Simulation summary

PBE+U gives rhombohedral MnCdLa₂O₆ [R3̄] a volume per atom of 13.4 Å3/atom.
AM05 gives orthorhombic Ba₈Sb₂AsP [Amm2] a volume per atom of 38.6 Å3/atom.
r²SCAN gives monoclinic Ti₃Hf₂N₅ [C2/m] (+1% equibiaxial strain in (001)) a volume per atom of 10.6 Å3/atom.
PBE gives ZrSiC2 [R3m] a volume per atom of 13.5 Å3/atom.
PBE predicts that InGaBSb3 [Cm] (-1% uniaxial strain along [010]) has a volume per atom of 27.4 Å3/atom.
LDA gives cubic Mn₂IrFe [Fm3̄m] a volume per atom of 11.8 Å3/atom.
PET-OMat-S (machine-learned potential) predicts that orthorhombic Si₃GePd₂ [F222] (remark: doubtful: it relaxed to a cell whose proportions differ from the given one's by over 8%) has a volume per atom of 15.8 Å3/atom.
SevenNet-l3i5 (machine-learned potential) gives monoclinic ZnCdMg₂Se₄ [C2/m] a volume per atom of 21.3 Å3/atom.
r²SCAN predicts that tetragonal YLaMgO₄ [I4mm] has a volume per atom of 12.7 Å3/atom.
PET-OMat-S (machine-learned potential) predicts that tetragonal SnMnCu₂Te₄ [I4̄2m] has a volume per atom of 29.7 Å3/atom.
optB88-vdW gives NiAs-type PtSn [P63/mmc] (-2% uniaxial strain along [11-20]) a volume per atom of 21.5 Å3/atom. Experiment gives unstrained PtSn (P63/mmc) a volume of 19.78 Å³/atom (diffraction).
MACE-MPA-0 (machine-learned potential) predicts that trigonal Al₃NAs₂ [P3m1] has a volume per atom of 18.5 Å3/atom.